Computed values

At the PBE0 level, Sb₂O₃ (P-3m1) shows a theoretical smallest direct gap of 2.053 eV. Experiment gives Sb2O3 (Pccn) an optical gap of 3.32 eV (taking the transition as direct, at an unstated temperature, by diffuse reflectance, on a powder).

According to DFT-PBEsol, cubic SrTiO₃ (Pm-3m) (remark: doubtful) has a lowest optical phonon at the zone centre (negative if imaginary) of -69.99 cm⁻¹.